DFT results

When Ga3AlN4 [Pmm2, #25] is calculated with PBE+D3(BJ), the calculated E_g^dir is 1.539 eV. Measurements on Ga3AlN4 (alloy, P63mc) find a band gap of 3.95 eV (film, 106 nm, 300 K, spectroscopic ellipsometry).
We ran PBE on Mo2SeTe3 [P-6m2, #187] (+1% biaxial strain in the (0001) plane) and found that its calculated E_g^dir is 0.495 eV.